{"compound": "WMo3S8", "space_group": "Imm2", "system": "+2% equibiaxial strain in (010)", "method": "HSE03", "calculated Eg^dir [eV]": 1.631}
{"compound": "SnGeSe2", "system": "sheet, +3.2% uniaxial strain in its plane, at right angles to a shortest lattice vector", "method": "GGA-PBE", "remark": "doubtful", "CBM depth below vacuum [eV]": 3.38}
{"compound": "Ba2CaAs2", "space_group": "Cmc21", "system": "+1.2% biaxial strain in the (001) plane", "method": "PBE+D3", "remark": "doubtful: it includes the strain energy of another functional's geometry", "strain-induced change in total energy [meV atom⁻¹]": -1.289}
{"compound": "Cs2GeBrI5", "space_group": "I4mm", "system": "using the Cs2SnBrI5 cell parameters", "method": "DFT-LDA", "average nearest-neighbor distance [Å]": 2.959, "mean distance between the germanium site and the 6 closest atoms [Å]": 2.709}
{"compound": "cinnabar HgTe", "space_group": "P3121", "system": "at 3 GPa", "method": "MACE-MPA-0 (machine-learned potential)", "lowest zone-center optical phonon frequency (negative if imaginary) [cm⁻¹]": 26.66}
{"compound": "Sc2RuBiO6", "space_group": "R3", "system": "at 5 gigapascals", "method": "GGA-PBEsol", "cell volume per atom [Å3/atom]": 12.0}
{"compound": "BiNaO2", "space_group": "C2/c", "method": "GGA-PBE", "lowest zone-center optical phonon frequency (negative if imaginary) [cm⁻¹]": 71.52}
{"compound": "NiO2 (nickel dioxide)", "system": "isolated sheet, -1.5% in-plane biaxial strain", "method": "PW91", "remark": "without LO-TO splitting", "top zone-centre optical mode [cm⁻¹]": 657}
{"compound": "SnSi3O8", "space_group": "C2", "method": "PBE+D3", "effective mass of electrons [mₑ]": 0.76}
{"compound": "CrVMnO4", "space_group": "C2/c", "method": "PBE+U", "lattice parameter along the a axis [Å]": 8.617, "unit-cell parameter b [Å]": 8.664, "c-axis lattice parameter [Å]": 6.088, "lattice angle β of the conventional cell [degrees]": 134.8}
{"compound": "NiMnV2", "space_group": "P4/mmm", "method": "SevenNet-l3i5 (machine-learned potential)", "B0 [GPa]": 166}
{"compound": "GaB5N3P3", "space_group": "Amm2", "method": "GFN1-xTB (tight binding)", "remark": "doubtful: it relaxed to a cell whose proportions differ from the given one's by over 8%", "calculated Eg^dir [eV]": 0.262}
{"compound": "Co3Cu4Al", "space_group": "P3m1", "method": "SevenNet-0 (machine-learned potential)", "remark": "without LO-TO splitting", "top zone-centre optical mode [cm⁻¹]": 363}
{"compound": "B31 nickel monosilicide", "method": "DFT-LDA", "electronic DOS in a window of about ±0.4 eV centered on the Fermi energy [states/eV per atom]": 0.257}
{"compound": "Pd3Co3Fe2", "space_group": "P-4m2", "method": "PET-OMat-S (machine-learned potential)", "lowest zone-center optical phonon frequency (negative if imaginary) [cm⁻¹]": 103.5}
{"compound": "SnSb2Te4", "system": "isolated sheet", "method": "r²SCAN", "calculated band gap [eV]": 0.75}
{"compound": "ScTaO4 (scandium tantalate)", "space_group": "Cmmm", "method": "r²SCAN", "direction-averaged hole mass mh (harmonic mean) [mₑ]": 2.076}
{"compound": "AgGaO2 (silver gallium oxide)", "space_group": "P4/mmm", "method": "PBE+D3(BJ)", "cell volume per atom [Å3/atom]": 12.9, "observed": "AgGaO2 (Pna21): volume = 13.59 Å³/atom (293 K, diffraction)"}
{"compound": "Sb (antimony)", "space_group": "I41/amd", "method": "GGA-PBEsol", "electronic DOS in a window of about ±0.4 eV centered on the Fermi energy [states/eV per atom]": 0.527}
{"compound": "In8Te2Se5S", "space_group": "Pm", "method": "PBE+D3(BJ)", "remark": "doubtful: the gap is so narrow that the bands may be inverted", "effective mass of electrons [mₑ]": 0.07}
{"compound": "L10 FeNi", "space_group": "P4/mmm", "method": "DFT-LDA", "electronic DOS in a window of about ±0.2 eV centered on the Fermi energy [states/eV per atom]": 0.742, "mean magnitude of the group velocity on the Fermi surface [10⁵ m/s]": 3.947, "spin polarisation in the vicinity of the Fermi level [%]": -13.87, "largest atomic spin magnetic moment [Bohr magnetons]": 2.393, "observed": "Fe0.5Ni0.5 (alloy, Fm-3m): ordered moment = 2.54 μB (single crystal, for Fe, 300 K, disordered, neutron scattering)"}
{"compound": "Ge2SiC", "space_group": "P-4m2", "system": "-2% equibiaxial strain in (100)", "method": "r²SCAN", "electronic DOS in a window of about ±0.2 eV centered on the Fermi energy [states/eV per atom]": 0.050, "strain-induced change in total energy [meV atom⁻¹]": 11.49, "average in-plane stress (σxx + σyy)/2 (tensile > 0) [GPa]": -5.561}
{"compound": "GeSi3C4", "space_group": "P3m1", "system": "uniaxial strain ∥ [0001]: +0.75%", "method": "GLLB-SC", "direction-averaged hole mass mh (harmonic mean) [mₑ]": 0.635}
{"compound": "Li6S2HCl", "space_group": "C2", "method": "PET-OMat-S+D3(BJ) (machine-learned potential)", "cell volume per atom [Å3/atom]": 16.0}